Simulation summary

AgAuGa2Te8 (P-1); r²SCAN+SOC; density of states within about 0.4 eV of the Fermi level 0.417 states/eV per atom
HfS3 (P21/m); HSE06+D3; calculated smallest direct gap 1.984 eV; hole mass (harmonic mean over directions) 0.759 m_e [measured: HfS3 (monoclinic ZrSe3-type, P21/m): smallest direct gap = 2.3 eV (nanostructure, UV-vis-NIR absorption)]
titanite-type CaGe2O5 (C2/c), +1.8% [100]/[010] shear strain; rigid-ion Morse (force field); energy relative to the unstrained cell 0.698 meV/atom; shear stress 1.045 GPa
Zr2NiS4 (Cm), -4.5% strain along [010], no Poisson relaxation; r2SCAN meta-GGA; mean distance to the nearest neighbour 2.340 Å; shortest distance from Zr to its first shell of neighbours 2.539 Å; longest distance from Zr to its first shell of neighbours 2.976 Å
D022-TiNi3; HSE06 hybrid DFT; calculated band gap 0.00 eV
Nb3C (Cmcm); r2SCAN meta-GGA; calculated band gap 0.00 eV
HfV3O6 (R-3), in the HfNb3O6 lattice; r2SCAN meta-GGA; net moment 0.60 μB per atom
Co8BC3 (C2/m), NM calculation; SCAN+rVV10 (remark: doubtful: it includes the strain energy of another functional's geometry); energy relative to the ferromagnetic start 25.24 meV per Co atom
C12H16CdN2O8 (C2/m), at 1.5 GPa; rVV10; mean electron mass 1.83 electron masses
SnNS3 (R-3), uniaxial strain ε = -2.4% along [11-20]; HSE06 hybrid DFT; density of states within about 0.2 eV of the Fermi level 0.150 states/eV per atom
MgGe2O5 (Cmcm); r2SCAN meta-GGA; calculated band gap 3.20 eV
Zr3ZnN2 (P6_3/mmc); PET-MAD-S 1.6 (machine-learned potential); volume 14.7 Å³ per atom